crystal  space group  case  theory  remark  result  measured
distrontium silicide (Sr2Si)  Pnma, No. 62  -  PBEsol+D3(BJ)  -  computed band gap Eg 0.26 eV  -
Au2GeBi2  P-1, No. 2  (010) slab, thickness t = 6.0 Å  vdW-DF3-opt1  doubtful: it includes the strain energy of another functional's geometry  surface energy 0.54 J m⁻²  -
rocksalt yttrium(III) nitride  Fm-3m, No. 225  palladium substitutional on yttrium (PdY), 1-in-16 replacement  r2SCAN  -  lattice constant a 4.869 Å; doped-site bond distance d_avg, averaged over the 6 nearest neighbours 2.474 Å; relative change in volume per atom -1.643 %  -
NbPdSi  Pnma, No. 62  -  r2SCAN  -  lattice constant a 6.464 Å; cell length b 3.751 Å; c-axis lattice parameter 7.452 Å  a = 6.43, b = 3.767, c = 7.444 Å (Guinier powder X-ray diffraction, on the paper's own axes)
Au5CuBi  P4/mmm  Ni substituting for Cu, 1 in 4  PBEsol  -  substitutional energy 0.39 eV  -
Sc2InAl5N8  Pm, No. 6  neutral missing nitrogen atom (VN) (site 4 of 8), supercell of 32 atoms  r2SCAN  doubtful  computed largest eigenvalue gap in the neighborhood of the Fermi level 1.379 eV  -
V7Ge  I4/mmm, No. 139  -  PBEsol  -  DOS near EF (about ±0.4 eV) 1.244 states/eV per atom  -
Mg2PN3  Cmc21, No. 36  cobalt substitutional on phosphorus (CoP), 1-in-6 replacement  HSE06  doubtful  computed largest eigenvalue gap in the neighborhood of the Fermi level 2.289 eV  undoped Mg2PN3 (Cmc21): optical gap 5.0 eV (at an unstated temperature, by diffuse reflectance spectroscopy)
SnGeSeTe  Cc  (010) surface, 12.6 Å film  LDA  -  valence band maximum below the vacuum level 4.84 eV  -
SrCrMn2F8  Cmmm, No. 65  -  r2SCAN  not the ground state  total magnetic moment per atom 1.17 μB per atom  -
Mg12In3Ga  P4/mmm, No. 123  gold substitutional on magnesium (AuMg) (site 4 of 5), 1-in-48 replacement  MACE-MPA-0 (machine-learned potential)  -  substitutional energy -0.79 eV  -
ScRhPtSn  I-4m2  Co substituting for Rh, 1 in 8  HSE06  -  substitutional energy 0.90 eV  -
Mg6Zn2S3O2SeTe2  Pmm2, No. 25  -  PBEsol  doubtful: the cell and its end members may not have kept one structure  alloy formation enthalpy from the Pmm2 parent compounds Zn8S3O2SeTe2 and Mg8S3O2SeTe2 53.94 meV/atom  -
SrAg5Se4  Immm, No. 71  -  LDA  -  DOS near EF (about ±0.4 eV) 0.402 states/eV per atom  -
PtCoO₂  R-3m  cobalt-site sodium, 1 out of 7  r2SCAN  -  substitutional energy 1.19 eV  -
Nb2WCo9  P4/mmm, No. 123  -  r2SCAN  -  lattice constant a 3.589 Å; c-axis lattice parameter 10.75 Å  -